Computed values

r2SCAN gives the (10-10) surface of LuYO3 (P63/mmc) a valence band maximum below the vacuum level of 5.44 eV.

r2SCAN gives Tl$_2$MgNiAl$_{10}$F$_{36}$ (P$\bar{1}$, #2) (temperature: 300) a four-phonon contribution to the total scattering rate of heat-carrying phonons at 300 K (BTE, r2SCAN) of 10.1 % and a Λ at κ$_{cum}$/κ$_L$ = 0.5 (r2SCAN phonon BTE, 300 K) of 2.6 nm.

r2SCAN gives Nb$_5$TcNi$_2$B$_6$(3 1 1) (Amm2, #38) (no spin) a surface energy of 3.05 J/m^2.

r2SCAN+rVV10 predicts that hafnium silicon telluride (HfSiTe) (P4/nmm, #129) has a modulus of elasticity in shear of 43 GPa and a Young's modulus (Y) of 103 GPa.

r2SCAN predicts that ZnInPS (R3m) has a modulus of elasticity in shear of 32 GPa and a Young's modulus (Y) of 84 GPa.

r2SCAN predicts that zinc germanate (Zn$_2$GeO$_4$) (P4$_1$22, #91) has a bulk modulus K of 187 GPa. Experimentally, Zn2GeO4 (R-3) has a bulk modulus of 117.8 GPa (powder, 295 K, synchrotron X-ray diffraction in a diamond anvil cell).

HSE06+D3 predicts that HgZnSe2 (I-42d) has a heat of formation of -0.55 eV per atom.

r2SCAN gives Ta$_7$Mo$_2$Ga$_3$ (P4$_2$/mmc, #131) a net spin moment of 0.00 μB/atom.

r2SCANh gives ZnI$_3$ (C2, #5) (remark: without LO-TO splitting) an ω$_{max}$(Γ) of 189 cm-1.

r2SCAN+U predicts that Bi$_2$MgCo$_2$O$_8$ (C2/m, #12) has a bulk modulus K of 112 GPa.

r2SCAN+rVV10 gives Na$_2$PdP$_2$ (Cmcm, #63) a V/N of 20.8 Å^3/atom.

r2SCANh gives K2CdGeSe2S2 (Fmm2) a calculated smallest valence-to-conduction band separation at the same k-point of 3.23 eV, a calculated electronic band gap E$_g$ with SOC included of 3.10 eV, a crystallographic density D$_x$ of 3.84 g/cm³ and an energy relative to competing phases of 14 meV/atom.

HSEsol predicts that NaCuGe$_2$Te$_3$ (P6$_3$mc, #186) has a net spin moment of 0.00 μB/atom.

strained cells' levels (r2SCAN, without spin-orbit coupling) predicts that CsGaP2 (P21) (temperature: 900, bands: hse06, carriers: holes, doping: 19) has a hole deformation potential of 1.7 eV.

r2SCAN gives ScPtIn (P$\bar{6}$2m, #189) a modulus of elasticity in shear of 41 GPa and a Young's modulus (Y) of 110 GPa.

HSE06 predicts that Tl$_2$Si$_2$O$_7$ (C2/m, #12) has a calculated smallest valence-to-conduction band separation at the same k-point of 3.18 eV.